Computed values

[SevenNet-l3i5 (machine-learned potential)] MgHg2Te3 (I-4m2): VRH shear modulus G = 11.84 GPa, Hill-averaged Young's modulus = 31.83 GPa, C11 = 53.65 GPa, C12 = 19.33 GPa, C13 = 29.45 GPa, C33 = 42.36 GPa
[SevenNet-l3i5 (machine-learned potential)] Ga3InN2As2 (Pm, no. 6): VRH shear modulus G = 27.79 GPa, Hill-averaged Young's modulus = 73.71 GPa, maximum zone-centre vibrational frequency of the computational cell = 410.3 cm^-1, mixing enthalpy with respect to Pmn21 In2NAs and Pmn21 Ga2NAs = -25.72 meV per atom, Poisson's ratio (Hill) = 0.326, empirical Vickers hardness estimate = 4.196 GPa
[MACE-MPA-0 (machine-learned potential)] GaAlAg2Se4 (I-4, no. 82): VRH shear modulus G = 16.02 GPa, Hill-averaged Young's modulus = 43.27 GPa, maximum zone-centre vibrational frequency of the computational cell = 325.7 cm^-1, mixing enthalpy with respect to I-42d AgGaSe2 and I-42d AgAlSe2 = -1.053 meV per atom, Poisson's ratio (Hill) = 0.351, longitudinal acoustic velocity (polycrystalline average) = 3.696 km/s
[PET-OMat-S (machine-learned potential)] Hg2Pt3PdTe6 (P-3m1, no. 164): VRH shear modulus G = 19.46 GPa, Hill-averaged Young's modulus = 51.91 GPa, C11 = 91.90 GPa, C12 = 43.46 GPa, C13 = 37.00 GPa, C33 = 61.74 GPa
[MACE-MPA-0 (machine-learned potential)] SnZrGeSi3N8 (Pm, no. 6): VRH shear modulus G = 42.26 GPa, Hill-averaged Young's modulus = 112.4 GPa, maximum zone-centre vibrational frequency of the computational cell = 777.3 cm^-1, mixing enthalpy with respect to Pm Sn2GeSi3N8 and Pm Zr2GeSi3N8 = 12.04 meV per atom, Poisson's ratio (Hill) = 0.330, longitudinal acoustic velocity (polycrystalline average) = 6.123 km/s
[PET-OMat-S (machine-learned potential)] Sn4RbCsCl5Br5 (P1, no. 1): VRH shear modulus G = 4.13 GPa, Hill-averaged Young's modulus = 10.13 GPa, maximum zone-centre vibrational frequency of the computational cell = 233.8 cm^-1, mixing enthalpy with respect to Cm Cs2Sn4Cl5Br5 and Cm Rb2Sn4Cl5Br5 = 0.427 meV per atom, Poisson's ratio (Hill) = 0.226, longitudinal acoustic velocity (polycrystalline average) = 1.766 km/s
[PBEsol] PbSrBa2F4Cl2I2 (Pm, no. 6): VRH shear modulus G = 15.45 GPa, Hill-averaged Young's modulus = 39.83 GPa, maximum zone-centre vibrational frequency of the computational cell = 286.7 cm^-1, mixing enthalpy with respect to Pm BaSrF2ClI and Pm BaPbF2ClI = -6.575 meV per atom
[LDA] InCu2ScO4 (P-3m1, no. 164): VRH shear modulus G = 43.19 GPa, Hill-averaged Young's modulus = 118.5 GPa, C11 = 210.5 GPa, C12 = 82.80 GPa, C13 = 122.1 GPa
[PBE] ordered NaBr0.25Cl0.75 (Pm-3m, no. 221): VRH shear modulus G = 13.39 GPa, Hill-averaged Young's modulus = 33.58 GPa, mixing enthalpy with respect to Fm-3m NaCl and Fm-3m NaBr = 8.950 meV per atom, Poisson's ratio (Hill) = 0.254, longitudinal acoustic velocity (polycrystalline average) = 4.116 km/s, polycrystalline transverse sound velocity = 2.365 km/s
[PET-OMat-S (machine-learned potential)] AlGaAsSb (Pm, no. 6): VRH shear modulus G = 32.13 GPa, Hill-averaged Young's modulus = 80.41 GPa, Poisson's ratio (Hill) = 0.251, empirical Vickers hardness estimate = 4.851 GPa
[PET-MAD-S 1.6 (machine-learned potential)] Ta2W2Mo (Fmm2): VRH shear modulus G = 83.19 GPa, Hill-averaged Young's modulus = 216.6 GPa, Poisson's ratio (Hill) = 0.302, longitudinal acoustic velocity (polycrystalline average) = 4.220 km/s, polycrystalline transverse sound velocity = 2.249 km/s, Debye temperature from elastic wave velocities = 292.9 K
[PBEsol] ordered Al0.25In0.75N (P-43m, no. 215): VRH shear modulus G = 64.62 GPa, Hill-averaged Young's modulus = 169.5 GPa, C11 = 198.4 GPa, C12 = 125.9 GPa, C44 = 95.12 GPa, Poisson's ratio (Hill) = 0.312
[MACE-MPA-0+D3(BJ) (machine-learned potential)] antimony(III) telluride (Sb2Te3) (Pnma, no. 62): VRH shear modulus G = 9.33 GPa, Hill-averaged Young's modulus = 24.80 GPa, Poisson's ratio (Hill) = 0.329 [experiment: Sb2Te3 (R-3m): shear modulus 18 GPa (polycrystal, 300 K, resonant ultrasound), Young's modulus 45 GPa (polycrystal, 300 K, resonant ultrasound)]
[MEAM (force field)] iron palladium (FePd) (R-3m, no. 166): VRH shear modulus G = 47.56 GPa, Hill-averaged Young's modulus = 130.5 GPa, C11 = 292.8 GPa, C12 = 161.7 GPa, C13 = 114.6 GPa, C33 = 203.1 GPa
[EAM (force field)] CuFe3 (Pm-3m, no. 221): VRH shear modulus G = 32.90 GPa, Hill-averaged Young's modulus = 89.87 GPa, maximum zone-centre vibrational frequency of the computational cell = 264.9 cm^-1, mixing energy relative to Cu and Fe in the Fm-3m structure = 6.669 meV per atom, Poisson's ratio (Hill) = 0.366, longitudinal acoustic velocity (polycrystalline average) = 4.409 km/s
[PET-OMAD-S+D3(BJ) (machine-learned potential)] In4AlP3As2 (R3m): VRH shear modulus G = 29.51 GPa, Hill-averaged Young's modulus = 77.27 GPa, C11 = 113.7 GPa, C12 = 47.20 GPa, C13 = 40.72 GPa, C33 = 123.4 GPa
[MACE-MPA-0 (machine-learned potential)] Sn2Ge3CSi4 (Cm, no. 8): VRH shear modulus G = 28.68 GPa, Hill-averaged Young's modulus = 75.38 GPa, maximum zone-centre vibrational frequency of the computational cell = 466.1 cm^-1, Poisson's ratio (Hill) = 0.314, empirical Vickers hardness estimate = 4.330 GPa, longitudinal acoustic velocity (polycrystalline average) = 4.838 km/s
[SevenNet-0 (machine-learned potential)] Zn2SnGeO6 (R3): VRH shear modulus G = 29.42 GPa, Hill-averaged Young's modulus = 82.70 GPa, maximum zone-centre vibrational frequency of the computational cell = 607.3 cm^-1, mixing enthalpy with respect to R-3 ZnSnO3 and R-3 ZnGeO3 = 10.89 meV per atom, Poisson's ratio (Hill) = 0.405, longitudinal acoustic velocity (polycrystalline average) = 5.444 km/s
[PET-OMat-S (machine-learned potential)] ordered PdGe0.5Si0.5 (Pmc2_1, no. 26): VRH shear modulus G = 45.23 GPa, Hill-averaged Young's modulus = 121.9 GPa, maximum zone-centre vibrational frequency of the computational cell = 326.7 cm^-1
[PET-MAD-S 1.6 (machine-learned potential)] W2NbTaSi8 (P-1, no. 2): VRH shear modulus G = 155.6 GPa, Hill-averaged Young's modulus = 359.0 GPa, maximum zone-centre vibrational frequency of the computational cell = 386.6 cm^-1, mixing enthalpy with respect to C2/m TaWSi4 and C2/m NbWSi4 = 0.732 meV per atom, Poisson's ratio (Hill) = 0.154, longitudinal acoustic velocity (polycrystalline average) = 6.630 km/s
[PET-OMat-S (machine-learned potential)] ordered LiCl0.75Br0.25 (R-3m, no. 166): VRH shear modulus G = 18.77 GPa, Hill-averaged Young's modulus = 46.42 GPa, C11 = 57.71 GPa, C12 = 17.62 GPa, C13 = 13.32 GPa, C33 = 60.71 GPa
[PET-OMAD-S (machine-learned potential)] AlSc2GaB2N6 (Cm, no. 8): VRH shear modulus G = 74.73 GPa, Hill-averaged Young's modulus = 194.9 GPa, maximum zone-centre vibrational frequency of the computational cell = 1279 cm^-1, Poisson's ratio (Hill) = 0.304, longitudinal acoustic velocity (polycrystalline average) = 8.180 km/s, polycrystalline transverse sound velocity = 4.338 km/s
[PET-OMat-S (machine-learned potential)] SnSiS2Se2 (C2, no. 5): VRH shear modulus G = 10.41 GPa, Hill-averaged Young's modulus = 26.38 GPa
[PET-OMat-S (machine-learned potential)] HgMnRb2F6 (Fm-3m, no. 225): VRH shear modulus G = 18.49 GPa, Hill-averaged Young's modulus = 49.58 GPa, C11 = 84.02 GPa, C12 = 35.91 GPa, C44 = 15.49 GPa, Poisson's ratio (Hill) = 0.341